PBEsol+DMFT predicts that the (101) surface of PdTl2 (space group I4/mcm) (6.5 Å film) has a largest screened d-shell local moment in the paramagnetic phase of 0.012 Bohr magnetons, a highest instantaneous on-site magnetic moment of the d electrons of 0.653 Bohr magnetons and a quasiparticle mass renormalisation of 1.006. GGA-PBEsol gives neutral hafnium on the rhodium site (Hf_Rh) in Hf3Rh3Ni2B (space group P-62m, no. 189) (27-atom supercell, elemental reference states) a defect formation energy of 2.00 eV. MACE-MPA-0 (machine-learned potential) predicts that ordered Ba0.75Sr0.25PdTe (space group C2, no. 5) has a cell volume per atom of 30.0 Å3/atom. r²SCAN predicts that Al substituting for Sn in Pd9NiSn2 (space group P4/mmm) (1 in 4) (remark: doubtful: it includes the strain energy of another functional's geometry) has a substitution energy of -0.75 eV. r²SCAN gives NbPt2 (space group Immm) an a of 2.807 angstrom, a lattice constant b of 3.969 angstrom, a c-axis lattice parameter of 8.521 angstrom, a ρ_calc of 16.90 g/cm^3, an avg. NN distance rNN of 2.802 angstrom and a min. internuclear distance of 2.801 angstrom. In experiments on it, a = 2.801, b = 3.951, c = 8.459 Å (diffraction, on the paper's own axes). r²SCAN gives a silicon substitutional on aluminum (Si_Al) in YSc2AlO6 (space group R3, no. 146) (1-in-4 replacement) an a of 5.294 angstrom, a c-axis lattice parameter of 14.14 angstrom, a mean dopant–neighbour distance over the 6 closest atoms of 1.838 angstrom and a relative variation of the volume per atom of -0.474 %. rVV10 predicts that NbOBrI2 (space group C2, no. 5) has an E_form of -1.53 eV atom⁻¹. r²SCAN gives Ta2W6NbMo (space group Amm2, no. 38) a bulk modulus B of 275 GPa. r2SCAN+SOC predicts that the (0 0 1) facet of ZrPdIn2 (space group Cmcm, no. 63) (10.4 Å thick film) has a γ_surf of 1.49 J/m². HSE gives Sc6Al2O (space group Fm-3m, no. 225) an average DOS within approximately ±0.2 eV of the Fermi level of 0.821 states/eV per atom. r2SCAN-L gives a silicon substitutional on cobalt (Si_Co) in C15 NbCo2 (1-in-16 replacement) an average DOS within approximately ±0.4 eV of the Fermi level of 1.434 states/eV per atom. r²SCAN predicts that Pb8Te (space group I4/mmm, no. 139) has a cell volume per atom of 31.2 Å3/atom. LDA gives MgZrPdZn (space group F-43m, no. 216) an average DOS within approximately ±0.4 eV of the Fermi level of 0.515 states/eV per atom. HSE predicts that neutral interstitial strontium (Sr_i) in BaSrMn2O5 (space group P4/mmm, no. 123) (simulation box of 36 atoms) (remark: not the ground state) has an average DOS within approximately ±0.4 eV of the Fermi level of 0.066 states/eV per atom, a spin polarization near the Fermi level of 100 %, a total spin magnetic moment of the cell of 34 Bohr magnetons and a largest local magnetic moment (spin contribution) of 3.685 Bohr magnetons. r2SCAN+D3(BJ) predicts that the (1 1 0) facet of Hf4CuZn3 (space group P4/mmm, no. 123) (4.6 Å thick film) (remark: doubtful) has an average DOS within approximately ±0.2 eV of the Fermi level of 0.846 states/eV per atom. GGA-PBEsol gives a two-dimensional structure of HfCrS2Te2 (space group P2/m, no. 10) (number of layers: 1) a calculated energy gap of 0.00 eV. PBEsol+D3 predicts that the (100) surface of MgZn2Se3 (space group I-4m2) (8.1 Å film) (remark: doubtful: it includes the strain energy of another functional's geometry) has a γ_surf of 0.65 J/m². r²SCAN predicts that a neutral Ar interstitial in SrPd2In (space group P63/mmc) (32-atom cell) has a maximum displacement of a host atom from its unrelaxed position of 0.529 angstrom. PET-OMat-S (machine-learned potential) gives GaAlS3 (space group Pnma, no. 62) a Voigt–Reuss–Hill shear modulus of 23.10 GPa, an E_VRH of 58.13 GPa, a Voigt-Reuss-Hill Poisson ratio ν_VRH of 0.258, an isotropic aggregate VP of 4.878 km/s, a polycrystalline shear wave velocity of 2.784 km/s and a θD^el of 331.3 K. GGA-PBEsol gives MnFe6Pt2Ni (space group P4mm) (remark: doubtful) a bulk modulus B of 212 GPa. r²SCAN predicts that the (0 1 0) facet of CoCu4Al5 (space group C2/m, no. 12) (4.0 Å thick film) has an average DOS within approximately ±0.2 eV of the Fermi level of 0.357 states/eV per atom, a spin polarization near the Fermi level of 22.38 % and a largest local magnetic moment (spin contribution) of 1.373 Bohr magnetons. r²SCAN predicts that the (101) surface of Sc2Rh4Pt2B (space group I4/mmm) (9.2 Å film) has a γ_surf of 2.20 J/m². r²SCAN predicts that a germanium substitutional on aluminum (Ge_Al) (next to 12 Al) in AuAl7 (space group Fm-3m, no. 225) (1-in-56 replacement) has a substitution energy of 0.53 eV. GGA-PBEsol predicts that Y5P4S (space group I4/m, no. 87) has a bulk modulus B of 95 GPa.